DFT results

rhombohedral BiTlTe2 (space group R-3m) / PET-OMat-S (machine-learned potential) (remark: without LO-TO splitting) / maximum zone-center phonon frequency (no LO-TO splitting) 108 cm⁻¹
hexagonal Pd3MnB2C2 (space group P-6m2) / PBE (remark: doubtful: it includes the strain energy of another functional's geometry) / formation enthalpy 0.50 eV/atom
AlN / LDA / stiffness matrix element C33 368.8 GPa / stiffness matrix element C44 119.3 GPa / ν_VRH 0.240 / Vickers hardness H_V from an empirical formula 19.32 GPa / longitudinal acoustic velocity (polycrystalline average) 10.56 km/s / aggregate shear-wave velocity V_S 6.177 km/s [expt.: C33 395 GPa (hexagonal, single crystal, 298 K), C44 118 GPa (hexagonal, single crystal, 298 K), Poisson's ratio 0.25 (ceramic, hot-pressed), microindentation hardness 12 GPa (hexagonal), longitudinal speed of sound 10.4 km/s (single crystal, thickness extensional mode), transverse speed of sound 6360 m/s]
orthorhombic NiFe (space group Pmmn) / PBEsol / ρ_calc 8.811 g/cm³ / average nearest-neighbor distance 2.436 angstrom / lattice parameter along the a axis 2.495 angstrom / b lattice parameter 3.415 angstrom / unit cell dimension c 5.066 angstrom / mean bond length between the Fe site and its 12 nearest neighbours 2.489 angstrom [expt.: NiFe (tetrataenite, P4/mmm): density 8.275 g/cm³ (calculated from cell)]
trigonal VNbN2 (space group P3m1) / PET-OMat-S (machine-learned potential) / V/N 12.2 Å³/atom
rhombohedral ZrGeO4 (space group R-3m), sheared by +3.6% between the [1-100] and [0001] axes / HSE06@PBE / theoretical smallest direct gap 6.248 eV
LaBi2FeO6 (space group R3), at 15 GPa / LAK (remark: doubtful) / effective mass of electrons 4.54 m_0
orthorhombic PdFe2MnB2 (space group Cmm2), with the lattice vectors of MnFe2CoB2 / PBEsol / average nearest-neighbor distance 2.095 angstrom / mean bond length between the Pd site and its 15 nearest neighbours 2.491 angstrom
cubic Ga2PdLi (space group Fm-3m), +0.8% biaxial strain parallel to (001) / r2SCAN / theoretical energy gap 0.00 eV
hexagonal Zn6Gd2Ge3 (space group P-62m) / PBE+U / formation enthalpy -0.37 eV/atom
fluorite CdF2, +1.6% biaxial strain parallel to (111) / PBE (remark: without LO-TO splitting) / maximum zone-center phonon frequency (no LO-TO splitting) 284 cm⁻¹ [expt.: unstrained CdF2 (Fm-3m): highest zone-centre phonon 315 cm⁻¹ (300 K, Raman scattering)]
rutile TaO2 / PBE / DOS within ~0.2 eV of E_F 0.425 states/eV per atom
ScAgSn (space group P-62m) / rSCAN (remark: doubtful: it includes the strain energy of another functional's geometry) / formation enthalpy -0.50 eV/atom
hexagonal Sn6SiO8 (space group P63mc), under uniaxial strain of -0.5% in the [0001] direction / PBE / ⟨ε_⊥⟩ 0.123 %
rhombohedral TiZrZn2O6 (space group R3) / SevenNet-l3i5 (machine-learned potential) (remark: without LO-TO splitting) / maximum zone-center phonon frequency (no LO-TO splitting) 638 cm⁻¹
rhombohedral Ni3Co2Si10 (space group R-3m), +0.8% biaxial strain parallel to (0001) / SevenNet-l3i5 (machine-learned potential) / V/N 13.2 Å³/atom